indium scandium oxide InScO3 [R-3c, no. 167]
functional: GGA-PBEsol
wavenumber of the lowest-lying optical phonon at the Brillouin zone centre (negative if imaginary): -157.2 cm⁻¹

yttrium aluminum nitride YAl5N6 [P-3m1, no. 164]
functional: PBE0@PBE
theoretical minimum direct band gap: 3.207 eV

gold yttrium oxide AuYO2 [P3m1, no. 156], cell parameters taken from AuBiO2
functional: GGA-PBE
DOS within ~0.2 eV of EF: 0.314 states/eV per atom
mean carrier speed at the Fermi energy: 2.032 10⁵ m/s

Ge4SSe2Te [Pm, no. 6], ε_[010] = -2.25%, uniaxial
functional: GW (G0W0 from PBE)
theoretical minimum direct band gap: 1.106 eV

Sr3FeMoO7 [I4mm]
functional: PBE+U
enthalpy of formation: -2.66 eV per atom

cubic perovskite TiBaO3, ε_biax = +1% in the (111) plane
functional: GW (G0W0 from PBEsol)
theoretical minimum direct band gap: 3.116 eV
observed: unstrained TiBaO3 (Pm-3m): band gap = 3.41 eV (thermal gap from high-temperature equilibrium conductivity (above 600 C), conductivity minimum vs PO2)

Ta2W3Re intermetallic [Cmm2, no. 35]
functional: optB88-vdW
cell volume per atom: 16.5 Å³/atom

tantalum silicide TaSi2 [I4/mmm, no. 139]
functional: PET-MAD-S 1.6 (machine-learned potential)
remark: without LO-TO splitting
ω_max(Γ): 345 cm⁻¹

cubic SnBaO3
functional: r²SCAN
theoretical energy gap: 1.43 eV
observed: band gap = 2.95 eV (cubic perovskite, single crystal, optical transmission)

barium copper tin oxide BaCuSnO4 [I4mm, no. 107], P = 8 GPa
functional: PET-OMAD-S (machine-learned potential)
cell volume per atom: 12.7 Å³/atom

Cd2OS [P3m1], +1.2% biaxial strain in the (0001) plane
functional: PET-OMat-S+D3(BJ) (machine-learned potential)
strain energy: 1.708 meV atom⁻¹
mean in-plane stress σ∥ (positive = tensile): 1.067 GPa

zinc-blende CdTe [F-43m, no. 216], ε_[111] = -1%, uniaxial
functional: HSE
theoretical energy gap: 1.38 eV
observed: unstrained CdTe (zincblende, F-43m): band gap = 1.56 eV (300 K)

S [P3121, no. 152]
functional: r²SCAN
theoretical energy gap: 2.36 eV
observed: S (Fddd): band gap = 2.5 eV

hafnium tantalum oxide HfTa2O6 [P-3m1, no. 164]
functional: GGA-PBE
density: 11.12 g/cm3
mean distance to the closest neighbouring atom: 2.153 Å
a: 3.625 Å
c lattice constant: 8.352 Å
average distance from the Ta site to its 8 nearest neighbors: 2.168 Å

AsSbSTe2, sheet, +3% biaxial strain in its plane
functional: GGA-PBEsol
theoretical energy gap: 0.69 eV

ordered Sn0.2Si0.8C [P3m1, no. 156], uniaxial [1-100] strain of +3%, laterally clamped
functional: GGA-PBEsol
theoretical minimum direct band gap: 2.381 eV

CuBa2TeO6 [I4/mmm, no. 139], ε_biax = +2% in the (110) plane
functional: GGA-PBEsol
largest on-site spin moment: 0.541 Bohr magnetons
strain energy: 3.896 meV atom⁻¹
mean in-plane stress σ∥ (positive = tensile): 2.573 GPa

PtAgCuAl intermetallic [Pmmm, no. 47]
functional: MACE-MPA-0 (machine-learned potential)
cell volume per atom: 14.6 Å³/atom

barium hafnium chromium oxide Ba2HfCrO6 [I4/mmm, no. 139]
functional: PBE+U
largest on-site spin moment: 2.070 Bohr magnetons

WMoSe4 [P-6m2], +1% biaxial strain in the (0001) plane
functional: HSE06@PBE
theoretical energy gap: 1.30 eV
observed: Mo0.5W0.5Se2 (monolayer, P63/mmc): optical gap = 1.65 eV (monolayer, 12 K, photoluminescence)

gallium aluminum antimonide Ga2AlSb3 [Cm, no. 8]
functional: PBE0@PBE
theoretical minimum direct band gap: 1.195 eV

Bi2PCl [P3m1, no. 156]
functional: r2SCAN+rVV10
remark: doubtful: it includes the strain energy of another functional's geometry
enthalpy of formation: -0.19 eV per atom

GaPSe4 [I-4, no. 82], ε_biax = -1.2% in the (001) plane
functional: RPBE
cell volume per atom: 30.1 Å³/atom

cadmium zinc bromide Cd2ZnBr6 [P-3m1, no. 164], cell parameters taken from Cd2ZnCl6
functional: DFT-LDA
theoretical minimum direct band gap: 2.652 eV

ordered Ga0.25In0.75Sb [Amm2, no. 38]
functional: GGA-PBE
theoretical energy gap: 0.00 eV

Ga6P5As [Pmm2, no. 25]
functional: DFT-LDA
cell volume per atom: 20.1 Å³/atom

potassium yttrium titanium oxide KYTi2O6 [Amm2, no. 38]
functional: LAK
enthalpy of formation: -3.35 eV per atom

cadmium mercury zinc sulfide CdHg3Zn2S6 [P3m1, no. 156]
functional: GGA-PBE
cell volume per atom: 24.5 Å³/atom

HfGa4GeSi2O14 [Cm, no. 8]
functional: r²SCAN
density: 5.333 g/cm3
mean distance to the closest neighbouring atom: 1.743 Å
a: 10.27 Å
b lattice parameter: 7.924 Å
c lattice constant: 6.501 Å
interaxial angle β in the conventional cell: 107.6 deg

molybdenum hydride MoH [P42/mmc, no. 131], cell parameters taken from TiH
functional: rev-vdW-DF2
DOS within ~0.2 eV of EF: 0.683 states/eV per atom
mean carrier speed at the Fermi energy: 4.387 10⁵ m/s

BeY3PS4 [P-43m], -3% biaxial strain in the (001) plane
functional: PW91
strain energy: 13.34 meV atom⁻¹
mean in-plane stress σ∥ (positive = tensile): -3.199 GPa

strontium lutetium niobium oxide Sr2LuNbO6 [P4/mmm, no. 123]
functional: SevenNet-l3i5 (machine-learned potential)
remark: without LO-TO splitting
ω_max(Γ): 783 cm⁻¹